Calculated properties

| formula | space group | system | method | computed smallest direct gap [eV] | experiment |
|---|---|---|---|---|---|
| wurtzite tin carbide | P63mc, No. 186 | - | GW (G0W0@PBEsol) | 1.301 | - |
| cubic BTO | - | +2% biaxial strain in the (001) plane | B3LYP | 3.346 | unstrained BaTiO3 (Pm-3m): band gap = 3.41 eV (thermal gap from high-temperature equilibrium conductivity (above 600 C), conductivity minimum vs PO2) |
| rocksalt rubidium iodide | - | - | PBEsol+D3 | 3.951 | band gap = 6.1 eV (rocksalt) |
| HfSSe | P3m1 | +1.5% shear strain between [0001] and [1-100] | PBE+D3(BJ) | 1.557 | - |
| AgH4YO4 | P2/m, No. 10 | - | MS2 | 1.802 | - |
| AlGa3AsSb3 | R3m, No. 160 | - | PBE0 | 1.453 | - |
| zincblende copper iodide | - | at 2 GPa | PBE+D3 | 1.719 | CuI (F-43m) at ambient pressure: band gap = 2.95 eV (298 K) |
| AlGa3N4 | Cm, No. 8 | - | HSE06@PBE | 3.939 | AlGa3N4 (alloy, P63mc): band gap = 3.95 eV (film, 106 nm, 300 K, spectroscopic ellipsometry) |
| gamma-Ge3N4 | Fd-3m | - | HSE06@PBE | 3.129 | - |
| Zn3MgO4 | Amm2, No. 38 | -1.2% uniaxial strain along [010] | WC | 1.108 | Zn3MgO4 (alloy, P63mc): band gap = 3.83 eV (film, optical absorption) |
| Al2Ga2SiO8 | Cm, No. 8 | -0.75% biaxial strain in the (001) plane | DFT (PBEsol) | 3.474 | - |
| AlGaZnO4 | R3m, No. 160 | +2.25% shear strain between [11-20] and [1-100] | DFT (PBEsol) | 1.856 | - |
| ZnMg3O4 | Pm-3m, No. 221 | - | HSE06@PBE | 4.865 | - |
| PtZrSi | F-43m, No. 216 | - | GW (G0W0@PBEsol) | 2.443 | - |
| ZrCe3O8 | C2/c, No. 15 | - | DFT (PBEsol) | 1.953 | - |
| niningerite (magnesium sulfide) | - | -2% biaxial strain in the (001) plane | GW (G0W0@PBEsol) | 5.356 | - |
| Mo2W2S5Se3 | Pm, No. 6 | -2.4% uniaxial strain along [100] | PBE+D3(BJ) | 1.192 | - |
| andalusite (Al2SiO5) | - | -2.25% biaxial strain in the (001) plane | HSE06@PBE | 6.731 | unstrained Al2SiO5 (andalusite, Pnnm): band gap = 9.2 eV (300 K, normal-incidence specular reflectance) |
| PtZrSe4 | P2/c, No. 13 | -0.5% biaxial strain in the (100) plane | r2SCAN meta-GGA | 0.615 | - |
| Sc3GaIn2S9 | - | atomically thin sheet | HSEsol | 2.686 | - |
| Ba3P6N8O6 | P-3, No. 147 | - | HSE06@PBE | 6.068 | - |
| zirconium disulfide (ZrS2) | P-3m1, No. 164 | at 3 GPa | HSE06 hybrid DFT | 2.047 | - |
| ZnMgO2 | P3m1, No. 156 | -3% biaxial strain in the (0001) plane | HSE06@PBE | 3.601 | ZnMgO2 (alloy, P63mc): band gap = 4.5 eV (film) |
| SnSiO4 | Pnc2 | +2.25% shear strain between [001] and [010] | PBE0 | 4.653 | - |